Calculated properties

According to r²SCAN, KGaH2 [Cmcm] has an atomic volume of 18.0 Å3/atom.
According to r²SCAN, CaMn4Se8 [R-3m] has an atomic volume of 24.9 Å3/atom.
At the r2SCAN+rVV10 level, InCr2Te4 [Fd-3m] shows an atomic volume of 28.9 Å3/atom.
At the r²SCAN level, BaBiAlO4 [P21/m] shows an atomic volume of 17.5 Å3/atom.
At the r2SCAN+rVV10 level, ZrLaSb2 [No. 166] shows an atomic volume of 29.1 Å3/atom.
At the r2SCAN+rVV10 level, TcLiRbCl6 [No. 163] shows an atomic volume of 28.1 Å3/atom.
At the r²SCAN level, NiIn10S10 [Pbam] shows an atomic volume of 23.8 Å3/atom.
At the r²SCAN level, Mn2Te3 [No. 11] shows an atomic volume of 26.8 Å3/atom.
According to r2SCAN+U, MgMnSc2O6 [R-3] has an atomic volume of 10.6 Å3/atom.
According to r²SCAN, ScCuSe2 [No. 14] has an atomic volume of 20.8 Å3/atom.
According to r²SCAN, LiTiF5 [C2/c] has an atomic volume of 13.0 Å3/atom.
At the r2SCAN+rVV10 level, C8H15AlN4O8P2 [No. 2] shows an atomic volume of 9.5 Å3/atom.
At the r2SCAN+U level, NiTlCl3 [No. 194] shows an atomic volume of 24.2 Å3/atom.
At the r²SCAN level, IrMnZr [No. 74] shows an atomic volume of 16.3 Å3/atom.
At the r2SCAN+rVV10 level, La8P3S5 [No. 166] shows an atomic volume of 26.1 Å3/atom.
According to r²SCAN, InRhSm [No. 189] has an atomic volume of 21.8 Å3/atom. Experiment gives it a volume of 21.57 Å³/atom (diffraction).
At the r²SCAN level, Bi2InTaO7 [Imma] shows an atomic volume of 13.8 Å3/atom.
At the r²SCAN level, Ca3AuIn3Si2 [P-62m] shows an atomic volume of 23.1 Å3/atom.
According to r²SCAN, Ga2Na2SeS2 [No. 12] has an atomic volume of 22.3 Å3/atom.
According to r²SCAN, KAgHfSeS2 [P21/m] has an atomic volume of 24.1 Å3/atom.
At the r2SCAN+U level, CuKAsO4 [No. 82] shows an atomic volume of 16.0 Å3/atom.
At the r²SCAN level, Pt6MnMg5 [No. 71] shows an atomic volume of 15.4 Å3/atom.
According to r²SCAN, RhYLa2 [No. 63] has an atomic volume of 30.0 Å3/atom.
At the r²SCAN level, Na3(H2SO4)(HSO4)3 [P1] shows an atomic volume of 11.4 Å3/atom.